Simulation summary

Task: estimate the PBEsol result for spinel CdCr2O4 (geometry optimized at the r²SCAN+U level) (remark: on the structure from r²SCAN+U, of the electrons alone, at long wavelengths).
Answer: refractive index 2.56 and linear birefringence 0.000

Task: estimate the r2SCAN result for phenakite-type Li2MoO4 (r2SCAN+rVV10 optimized structure) (remark: of the electrons alone, at long wavelengths).
Answer: refractive index 1.68 and linear birefringence 0.00237

Q: What does r2SCANh give for KTaO3 (Pm-3m, no. 221) (remark: of the electrons alone, at long wavelengths)?
A: The refractive index is 2.15 and the linear birefringence is 0.000.
As measured, it has a refractive index of 2.152 (single crystal, refractive index at 1539 nm).

Q: What does revPBE give for calcite-type FeCO3 (remark: of the electrons alone, at long wavelengths)?
A: The refractive index is 2.17 and the linear birefringence is 0.414.
Experimentally, it has a refractive index of 1.789 (calcite type, geometric mean of ordinary (twice) and extraordinary indices) and a size of the birefringence of 0.242 (siderite, at 589 nm, uniaxial negative).

Q: What does revPBE give for layered perovskite Sr2Nb2O7 (Cmc21, no. 36) (remark: of the electrons alone, at long wavelengths)?
A: The refractive index is 2.12 and the linear birefringence is 0.163.
In experiments on it, the refractive index is 2.06 (at 589 nm, least principal value).

Q: What does PBE0 give for zinc-blende ZnS (F-43m, no. 216) (remark: of the electrons alone, at long wavelengths)?
A: The refractive index is 2.26 and the linear birefringence is 0.000.
In the lab, ZnS (F-43m) shows a refractive index of 2.35 (cubic, at 633 nm, bulk, mean index). In the lab, ZnS (wurtzite, P63mc) shows a size of the birefringence of 0.02.

Task: estimate the revPBE result for cubic SrF2 (Fm-3m) (remark: of the electrons alone, at long wavelengths).
Answer: refractive index 1.47 and linear birefringence 0.000
In experiments on it, the refractive index is 1.4316 (n_infinity, electronic long-wavelength limit).

Task: estimate the PBEsol result for BaEr2ZnO5 (Pnma) (remark: of the electrons alone, at long wavelengths).
Answer: refractive index 2.15 and linear birefringence 0.0223

Task: estimate the HSE06+D3 result for orthorhombic LaGaO3 (Pnma) (remark: of the electrons alone, at long wavelengths).
Answer: refractive index 2.09 and linear birefringence 0.0333

Q: What does HSE06 give for HoFeO3 (Pnma) (on the r2SCAN+rVV10 structure) (remark: on the structure from r²SCAN+rVV10, of the electrons alone, at long wavelengths)?
A: The refractive index is 2.23 and the linear birefringence is 0.0548.
In experiments on HoFeO3 (Pnma), the size of the birefringence is 0.042 (orthorhombic perovskite, at 633 nm).

Task: estimate the r2SCAN with independent particles and r2SCAN's gap, at 589 nm result for delafossite CuAlO2 (R-3m, no. 166) (at the r²SCAN equilibrium geometry).
Answer: refractive index 2.54 and linear birefringence 0.609

Q: What does HSE06 give for malayaite (CaSnSiO5) (remark: of the electrons alone, at long wavelengths)?
A: The refractive index is 1.76 and the linear birefringence is 0.0449.
In experiments on CaSnSiO5 (C2/c), the refractive index is 1.784 (malayaite, at 589 nm, single value given for biaxial mineral).

Q: What does r2SCAN+rVV10 with independent particles and r2SCAN+rVV10's gap, at long wavelengths give for NaI (Fm-3m, no. 225) (r2SCAN+rVV10 optimized structure)?
A: The refractive index is 1.87 and the linear birefringence is 0.000.
When NaI (Fm-3m) is measured, the refractive index is 1.775 (Tl-activated).

Task: estimate the HSE06 result for rock-salt PbTe (Fm-3m) (on the r2SCAN+rVV10 structure) (remark: on the structure from r²SCAN+rVV10, of the electrons alone, at long wavelengths).
Answer: refractive index 4.70 and linear birefringence 0.000
In the lab, it shows a refractive index of 5.48 (at 18520 nm).

Q: What does HSEsol give for perovskite KZnF3 (remark: of the electrons alone, at long wavelengths)?
A: The refractive index is 1.49 and the linear birefringence is 0.000.
Measurements on KZnF3 (Pm-3m) find a refractive index of 1.53 (at 589 nm).

Task: estimate the PBEsol result for oldhamite (CaS) (remark: of the electrons alone, at long wavelengths).
Answer: refractive index 2.28 and linear birefringence 0.000